formula  symmetry  system  theory  volume [Å³ per atom]  expt.
BiSb2Te3  P-3m1  -  r2SCAN+rVV10  33  -
Al72PoO71N24  Cm  -  DFT-r2SCAN  9  -
DyPd4As3  P4/mmm  -  DFT-r2SCAN  18  -
CuGaSe2 (CGSe)  P-4m2  -  r2SCAN+rVV10  22  CuGaSe2 (I-42d): volume = 21.76 Å³/atom (293 K, diffraction)
BaSn2Bi  P4/mmm  -  r2SCAN+rVV10  31  -
Rb2SnAs2  Ibam  -  r2SCAN+rVV10  36  volume = 36.15 Å³/atom (diffraction)
Hg3BeTe4  I-42m  -  HSE06+D3  30  -
LuCuO2  R-3m  -  r2SCAN+rVV10  14  -
GeTe (germanium(II) telluride)  Pnma  -  r2SCAN+D4  29  GeTe (Fm-3m): volume = 26.81 Å³/atom (diffraction)
BaPbO2  C2/c  -  vdW-DF-cx  19  -
Li2CeP2  P-3m1  -  DFT-r2SCAN  20  -
TaNiB2  Pnma  -  DFT-r2SCAN  9  volume = 9.58 Å³/atom (diffraction)
Pb2LuTaO6 (lead lutetium tantalate)  I4/m  -  DFT-HSE06  14  -
Mg2Rh  I4/mmm  -  r2SCAN+rVV10  17  -
MgHg3N4  P-43m  treated as non-magnetic  r2SCAN+rVV10  16  -
Zn4Te3Se  I-42m  -  r2SCAN+rVV10  27  -
Ag2CdSiTe2S2  C2  -  r2SCAN+rVV10  26  -
CsTlO2  P63/mmc  -  vdW-DF-cx  18  -
Y3Ag4Al4  Immm  -  DFT-r2SCAN  21  -
Ti3ReRh2  P4/mmm  -  DFT-r2SCAN  15  -
LiRu15B24  P3m1  -  DFT-r2SCAN  9  -
ilmenite-type zinc tin trioxide  R-3  -  r2SCAN+rVV10  11  -
La8Ni16Zn8Al32C  Fmmm  treated as non-magnetic  DFT-r2SCAN  17  -
BiRuTe  P21/c  -  r2SCAN+rVV10  23  -
SrWN3  P1  -  DFT-r2SCAN  14  -
Th2HgPb5  Pbam  -  DFT-r2SCAN  29  -
AgIn3Sb2Te2  P-4m2  -  r2SCAN+rVV10  34  -
AgC3O3N2H3S  P21/c  -  r2SCAN+D4  11  volume = 11.23 Å³/atom (298 K, diffraction)
Cr2VTe4  C2/m  -  DFT-r2SCAN  25  -
Cs2MgFe(CN)6 (cesium magnesium ferrocyanide)  Fm-3m  -  r2SCAN+rVV10  17  -
HgZr(AsO4)2  C2/m  -  r2SCAN+rVV10  15  -
BaCuScSe3  Cmcm  -  r2SCAN+rVV10  24  -